| Crystal | Symmetry | System | experiment | Method | Result |
|---|---|---|---|---|---|
| HgAg₂GeS₄ | I4̄2m | carriers: holes, per-atom: 0.05 | - | r2SCAN meta-GGA | superconducting critical temperature Tc at a hole concentration of 0.05 per atom in r2SCAN 0.5 K; r2SCAN-based critical temperature for superconductivity in anisotropic theory under p-type doping of 0.05 holes per atom 0.6 K; EPC constant λ at a p-type doping level of 0.05 holes/atom (r2SCAN) 0.439; ω_log (r2SCAN, 0.05 holes/atom) 8.0 meV |
| rhombohedral FeF3 | R-3c | - | bulk modulus 12 GPa (powder, high-pressure energy-dispersive X-ray diffraction) | r2SCAN meta-GGA | bulk modulus B 24 GPa |